Crystal; Space group; System; Functional; Remark; Result; experiment
ZrAlC₂(110) surface; P4/mmm; 11.4-Å-thick slab; DFT (LDA); -; surface energy 1.4 J/m2; -
Hf2CN; R-3m; neutral N interstitial, 28-atom cell; DFT (PBEsol); -; largest shift of a host atom 0.192 Å; -
β-Y2Si2O7; C2/m; (110) surface, 5.4 Å film; DFT (r2SCAN); -; calculated band gap 4.3 eV; -
VReSe₄; -; sheet; DFT (LDA); -; ionization potential 5.4 eV; -
ZrSnS4; P2/m; sheet, 1 layer; r2SCAN+rVV10; -; ionization potential 6.9 eV; -
ordered In₀.₄Al₀.₆P₀.₄As₀.₆; R3m; -; PET-OMAD-S (machine-learned potential); -; elastic constant C44 28.24 GPa; -
HfO₂; Pbca; -; PET-MAD-S 1.6 (machine-learned potential); -; volume 12 Å³/atom; volume 11.04 Å³/atom (diffraction)
R-phase BiFeO₃; -; neutral vacancy on the iron sublattice, 30-atom supercell, referenced to the pure elements; DFT (PBE); -; formation energy 3.0 eV; -
chalcopyrite AgGaS₂; I4̄2d; -; DFT (r2SCAN); -; "lattice constant a 5.749 Å; lattice constant c 10.40 Å; density 4.670 g/cm³; mean distance to the nearest neighbour 2.353 Å; shortest distance between two atoms 2.287 Å"; a = 5.755 Å, density 4.58 g/cm³
PtS₂; P3̄m1; sheet, 1L; HSE03; -; ionization potential 6.9 eV; -
Re3Ir; I4/mmm; neutral Ir vacancy, 32-atom cell, Re-rich; MACE-MPA-0 (machine-learned potential); -; formation energy 3.2 eV; -
W₂MoSi₆(100) surface; C2/m; 15.7-Å-thick slab; DFT (PBEsol); -; surface energy 2.8 J/m2; -
rock-salt AlAs; Fm3̄m; -; DFT (PBE); -; volume 19 Å³/atom; AlAs (F-43m): volume 22.67 Å³/atom (diffraction)
TlSe-type TlInSe₂; -; tin on the indium site, sublattice concentration 1/8; DFT (LDA); -; calculated gap between filled and empty levels 0.000 eV; -
LaAlO3; I4/mcm; -; DFT (PBE); -; "lattice constant a 5.395 Å; lattice constant c 7.683 Å"; -
Pb3SeTe2; P-3m1; (11-20) surface, 6.8 Å film; DFT (PBE); -; "mean distance to the nearest neighbour 3.096 Å; distance between the film's outermost nuclei 4.587 Å; shortest distance between two atoms 2.975 Å"; -
ordered W₀.₇₅Mo₀.₂₅Se₂; Imm2; indium on the tungsten site (site 2 of 2), sublattice concentration 1/6; rVV10; doubtful; "net spin moment of the cell 0.373 μB; largest spin moment on one atom 0.060 μB"; -
KFeF3; I4/mcm; neutral O interstitial, 30-atom cell; DFT (PBEsol); -; largest shift of a host atom 2.590 Å; -
Zr4AuP; P4/mcc; -; DFT (PBEsol); -; bulk modulus 140 GPa; -
ordered WS₁.₅Se₀.₅; Pm; sheet, thickness of 2 layers; PBE+D3(BJ); -; cleavage energy 0.6 J/m2; -
CuPt-type In₀.₅Al₀.₅P(112̄0) surface; -; 4.1-Å-thick slab; HSE06@PBE; -; ionization potential 6.2 eV; -
RuTiO4; Cmmm; (010) surface, 13.3 Å film; WC; doubtful: it includes the strain energy of another functional's geometry; surface energy 0.8 J/m2; -
ordered W₀.₇₅Mo₀.₂₅Se₁.₅Te₀.₅; Pmm2; iodine on the tellurium site, sublattice concentration 1/4; DFT (PBE); -; "calculated widest gap near the Fermi level 0.605 eV; calculated gap between filled and empty levels 0.000 eV"; -
Ti₃CrN₄(010) surface; C2/m; 7.4-Å-thick slab; DFT (r2SCAN); doubtful: it includes the strain energy of another functional's geometry; surface energy 2.8 J/m2; -
MoSiC₂; P6₃mc; -; DFT (PBE); doubtful: the average over energy may be far from the value at the Fermi level itself, and can even change the other way; density of states within about 0.4 eV of the Fermi level 0.462 states/eV per atom; -
ordered Sn₀.₁₂₅Si₀.₈₇₅; P4̄3m; neutral vacancy on the silicon sublattice (next to 4 Si), 32-site supercell; DFT (r2SCAN); -; "mean outward shift of the defect site's first shell of neighbours -0.247 Å; largest shift of a host atom 0.518 Å"; -
PdNiTe₂Se₂; P2/m; lead on the palladium site, sublattice concentration 1/4; DFT (PBE); -; density of states within about 0.4 eV of the Fermi level 0.552 states/eV per atom; -
CuZnSe₂; R3m; indium on the copper site, sublattice concentration 1/7; RPBE; doubtful: it includes the strain energy of another functional's geometry; substitution energy -1.6 eV; -
BiSb₃SeSTe₄; -; sheet; TPSS; -; "hole mass (harmonic mean over directions) 0.599 m_e; energy of mixing from BiSb3Se2Te4 and BiSb3S2Te4 as such sheets 1.396 meV/atom"; -
ordered Hf₀.₅Zr₀.₅Ge₀.₅Si₀.₅O₄; I4̄; -; MACE-MPA-0+D3(BJ) (machine-learned potential); -; elastic Debye temperature 575.1 K; -
ordered In₀.₇₅Al₀.₂₅P(010) surface; Cm; 8.3-Å-thick slab; r2SCAN+rVV10; -; ionization potential 5.6 eV; -
TiVO₄; Cmmm; -; DFT (PBE); -; "lattice constant a 6.518 Å; lattice constant b 6.578 Å; lattice constant c 2.906 Å; density 4.340 g/cm³; mean distance to the nearest neighbour 1.937 Å; mean distance from V to its 6 nearest neighbours 1.940 Å"; -